First-principles data

compound	symmetry	system	theory	volume per atom [Å³ per atom]	observed
Li4Cr3MoO8	C2	-	HSE	9	-
KRhSnBr6	R3	-	vdW-DF-cx	29	-
Hf2TiVMo2	P222_1	-	GGA-PBE	18	-
β-sodium manganese(III) oxide	-	-	r²SCAN	11	volume = 10.84 Å³/atom (diffraction)
FeNbV2O8	Cmmm	-	r²SCAN+U	10	-
Gd2CS	R-3m	-	GGA-PBE	20	-
CeRh4B4	P4_2/nmc	-	r²SCAN	12	-
ZnO	P42/mnm	-	r²SCAN	12	ZnO (P63mc): volume = 11.90 Å³/atom (298 K, diffraction)
GeTa2O6	C2/c	-	GGA-PBE	13	-
Ca12Ni3Ga4	R3	-	r²SCAN	28	-
LaPd3O4	Pm-3n	-	r²SCAN	13	-
beryllium difluoride	I-43m	-	r²SCAN	16	volume = 17.24 Å³/atom (diffraction)
Ba2AgIO6	R-3	-	HSEsol	15	-
RbHgAsO4	I-4	-	HSE	19	-
KMgBe3F9	P-6c2	-	r²SCAN0	12	-
Ti4Co2N	Fd-3m	-	r²SCAN	13	-
Be2MnF6	I-42m	-	r²SCAN+U	21	-
Ga2TeSe4	I4/m	-	r²SCAN	27	-
NaYGeO4	Cmcm	-	GGA-PBE	14	-
KAgS	Pnma	-	r²SCAN	32	-
PdSe4Cl2	I4mm	-	r²SCAN+rVV10	26	-
KAu4In4	I4/m	NSP calculation	r²SCAN	26	-
Ca2PtRhO6	P2_1/c	-	r²SCAN	11	-
VSBr	Pmmn	-	r²SCAN	24	-